La2TiVO6 (space group Fm-3m, cubic)
functional: MS2
average DOS within approximately ±0.2 eV of the Fermi level: 0.337 states/eV per atom
spin polarisation near the Fermi level: 18.47 %
maximum atom-resolved spin moment: 1.829 Bohr magnetons

YInGa2O6 (space group P-3m1, trigonal)
functional: LAK
CBM effective mass: 0.34 m₀

Sn2Si3CGe4 (space group R3m)
functional: PBEsol
formation energy: 0.28 eV per atom

AuGaS2 (space group R-3m, rhombohedral)
functional: LDA
mean atomic volume: 19.4 Å³/atom

ordered Cd0.5Zn0.5Se (space group P3m1, trigonal), -3% uniaxial strain along [1-100]
functional: PBEsol
theoretical Eg (direct): 0.543 eV
measured: unstrained Cd0.5Zn0.5Se (alloy, F-43m): band gap 2.1 eV (experimental value quoted from Adachi's 2009 compilation)

WMoS2Se2 (space group P-6m2, hexagonal)
functional: PBE+D3(BJ)
CBM effective mass: 0.64 m₀

NbZrN2 (space group P4/mmm, tetragonal), on the lattice of HfZrN2
functional: PET-OMAD-S (machine-learned potential)
remark: without LO-TO splitting
top zone-centre optical mode: 476 cm⁻¹

Ca2SnPBr3 (space group P4/mmm, tetragonal), +1.5% uniaxial strain along [100]
functional: r²SCAN
cell length c: 5.856 Å
density: 3.722 g/cc
average nearest-neighbor distance: 2.933 Å
shortest Br–neighbor distance in the first coordination shell: 2.928 Å
longest Br–X distance (X = first-shell neighbor): 3.015 Å
average lateral strain: -0.179 %

GST225 (Ge2Sb2Te5) (space group Cm, monoclinic), -3% biaxial strain in the (001) plane
functional: PBEsol
lattice parameter along the a axis: 12.95 Å
b lattice parameter: 5.830 Å
cell length c: 9.274 Å
density: 6.637 g/cc
average nearest-neighbor distance: 2.835 Å
shortest Ge–neighbor distance in the first coordination shell: 2.742 Å
measured: unstrained Ge2Sb2Te5 (trigonal, P-3m1): density 6.35 g/cm³ (single crystal, X-ray density)

AgInFe2Te4 (space group I-42m), +0.75% biaxial strain in the (001) plane
functional: MACE-MPA-0 (machine-learned potential)
mean atomic volume: 31.5 Å³/atom

Sr3ZrTi2O9 (space group P-3m1, trigonal), -1.5% biaxial strain in the (11-20) plane
functional: PBEsol
mean atomic volume: 12.3 Å³/atom

B2 MgSc, -2% uniaxial strain along [110]
functional: PBEsol
frequency of the lowest Γ-point optical mode (negative values denote imaginary frequencies): 261.4 cm⁻¹

4H-germanium carbide, -1% biaxial strain in the (0001) plane
functional: PBEsol
harmonic mean of the directional hole effective masses: 0.460 m₀
strain energy: 3.987 meV atom⁻¹
average in-plane stress (tensile positive): -5.153 GPa

SnCO4 (space group Cc)
functional: SevenNet-l3i5 (machine-learned potential)
formation energy: -1.17 eV per atom

MnLi2Sn (space group Fm-3m, cubic)
functional: PBE
mean atomic volume: 16.6 Å³/atom

stannous selenide (SnSe), two-dimensional structure
functional: PW91
remark: without LO-TO splitting
top zone-centre optical mode: 195 cm⁻¹

Al6P5As (space group Pm)
functional: PBEsol
harmonic mean of the directional hole effective masses: 0.330 m₀

La2AgInSb4 (space group P-4m2, tetragonal), at 3 GPa
functional: TPSS
average DOS within approximately ±0.2 eV of the Fermi level: 0.451 states/eV per atom

BaCaTi2O6 (space group Fm-3m, cubic), +0.75% biaxial strain in the (111) plane
functional: optB88-vdW
theoretical band gap Eg: 1.77 eV

HfO2 (space group Pca21), -0.5% uniaxial strain along [100]
functional: MACE-MPA-0 (machine-learned potential)
mean atomic volume: 11.2 Å³/atom
measured: unstrained HfO2 (P21/c): volume 11.53 Å³/atom (diffraction)

NiCoIn (space group P63/mmc, hexagonal), on the lattice of NiAuIn
functional: PBEsol
average DOS within approximately ±0.2 eV of the Fermi level: 1.601 states/eV per atom
spin polarisation near the Fermi level: -65.06 %
maximum atom-resolved spin moment: 1.419 Bohr magnetons

In5Ga3S8 (space group P3m1)
functional: r2SCAN+D3(BJ)
formation energy: -0.74 eV per atom

Hf2Nb2CrN5 (space group R3m, rhombohedral), -3% biaxial strain in the (0001) plane
functional: PBEsol
lattice parameter along the a axis: 3.017 Å
cell length c: 38.38 Å
density: 10.95 g/cc
average nearest-neighbor distance: 2.144 Å
shortest Hf–neighbor distance in the first coordination shell: 2.176 Å
longest Hf–X distance (X = first-shell neighbor): 2.182 Å

Fe3Co3Si2 (space group R3m, rhombohedral), -1% biaxial strain in the (0001) plane
functional: LDA
lattice parameter along the a axis: 3.841 Å
cell length c: 19.15 Å
density: 8.155 g/cc
average nearest-neighbor distance: 2.347 Å
shortest Co–neighbor distance in the first coordination shell: 2.341 Å
longest Co–X distance (X = first-shell neighbor): 2.416 Å

ordered Zr0.5Hf0.5O2 (space group P21/m, monoclinic)
functional: PBE
remark: doubtful
harmonic mean of the directional hole effective masses: 1.239 m₀

ordered Sn0.25Si0.75O2 (space group Fmm2, orthorhombic), at 3 GPa
functional: PBE
mean atomic volume: 19.9 Å³/atom

MoCoSi (space group F-43m, cubic)
functional: PET-OMat-S (machine-learned potential)
GH: 66.28 GPa
aggregate Young's modulus Y (VRH): 176.8 GPa
C11: 268.3 GPa
C12: 131.3 GPa
C44: 64.82 GPa
VRH Poisson's ratio: 0.334

ordered InP0.8As0.2 (space group R3m, rhombohedral)
functional: PET-MAD-S 1.6 (machine-learned potential)
B0: 63 GPa

orthorhombic magnesium germanium nitride (space group Pna21, orthorhombic)
functional: PBEsol
static dielectric constant κ: 9.2

hexagonal disodium carbonate, +3% biaxial strain in the (0001) plane
functional: PET-OMAD-S (machine-learned potential)
mean atomic volume: 12.7 Å³/atom
measured: unstrained Na2CO3 (C2/m): volume 11.56 Å³/atom (295 K, diffraction)

ordered ZnS0.5Se0.5 (space group Pmn21, orthorhombic), +1.6% biaxial strain in the (010) plane
functional: r²SCAN
longest Zn–X distance (X = first-shell neighbor): 2.464 Å
εzz (z normal to the (010) plane): -1.244 %

MgTe (space group F-43m)
functional: HSE06
theoretical Eg (direct): 3.099 eV
measured: band gap 3.6 eV